Simulation summary

Within r²SCAN, Sc₂Fe₅C₄ (space group Fmmm) is found to have a Curie temperature of 306 K.
Holes in LiLa4CuO8 (space group Cmmm) was studied in HSE06 + spin-orbit coupling, where its Seebeck coefficient at 300 K (doping 1e+18 per cm³) equals 668 μV/K, its Seebeck coefficient at 300 K (doping 1e+19 per cm³) equals 470 μV/K, its Seebeck coefficient at 300 K (doping 1e+20 per cm³) equals 274 μV/K and its Seebeck coefficient at 300 K (doping 1e+21 per cm³) equals 101 μV/K.
BaCuSF (space group P4/nmm) (at the r2SCAN geometry) was studied in G₀W₀@r2SCAN, plus r2SCAN's shift by spin-orbit coupling, where its calculated band gap equals 3.13 eV. Experiment gives it a band gap of 3.2 eV (optical measurement).
Zr₅PtZn₄ (space group P4/mmm) was studied in r²SCAN, where its field gradient Vzz (Pt) equals -18.1 ×10²¹ V/m² and its field gradient's asymmetry (Pt) equals 0.00.
Within r2SCAN+rVV10 with HSE06 band edges, the P2₁/c Pd₇Se₂(101̄)/Pbca ZnAs(100) contact (remark: this method failed a lab check: a barrier's change between two metals on one substrate) is found to have an electron barrier of 0.71 eV and a hole barrier of 0.20 eV.
Within r2SCAN+rVV10, Y₃InO (space group P1̄) is found to have a net magnetic moment of 0.00 μB/atom.
Y2Co3Ru3B4 (space group P2/m) was studied in r2SCAN + spin-orbit coupling, where its magnetic anisotropy constant equals 0.42 MJ/m³ and its magnetic anisotropy energy equals 0.13 meV per magnetic atom.
Within r²SCAN, the 193Ir Mössbauer spectrum of Ca₂Ni₃IrGa₄ (space group P4̄m2) is found to have a quadrupole splitting (Ir) of 2.40 mm/s, a field gradient Vzz (Ir) of 15.6 ×10²¹ V/m² and a field gradient's asymmetry (Ir) of 0.00.
Within r²SCAN, the 197Au Mössbauer spectrum of Cu₂AuGaSe₄ (space group I4̄2m) is found to have a quadrupole splitting (Au) of 0.43 mm/s, a field gradient Vzz (Au) of 4.07 ×10²¹ V/m² and a field gradient's asymmetry (Au) of 0.00.
Within r2SCAN with HSE06 band edges, hafnium-site manganese in HfSnO₄ (space group Cmmm) (remark: further charges may be stable) is found to have an emission width at 300 K (hole capture at charge -1) of 0.63 eV.
MgTaRhIr (space group I4̄m2) was studied in r²SCAN, where its quadrupole coupling size (Ir) equals 91.6 MHz and its highest NQR line (Ir) equals 45.8 MHz.
Within r²SCAN, La₃Ge₂ (space group P4/mbm) is found to have a states at the Fermi level per eV per atom of its element (La 5d) of 0.68.
Within r2SCAN + spin-orbit coupling, CaEu(OH)₂Cl₂ (space group P3m1) is found to have an orbital moments (spins along c, Eu) of -0.030 μB and an orbital moments (spins along a, Eu) of -0.015 μB.
Rb2CrO3 (space group C2/c) was studied in r2SCAN + spin-orbit coupling, where its magnetic anisotropy constant equals 0.027 MJ/m³ and its magnetic anisotropy energy equals 0.017 meV per magnetic atom.
P4/nmm BiOI(001) on P63mc BeO(10-10) was studied in r2SCAN+rVV10 with HSE06 band edges (remark: this method missed its lab check), where its conduction offset (film less substrate) equals -6.22 eV.
Within r²SCAN, MoCoP (space group Pnma) is found to have a Curie temperature of 99 K, a mean field temperature of 119 K, a Curie Weiss temperature of 119 K and a magnon bandwidth of 239 meV.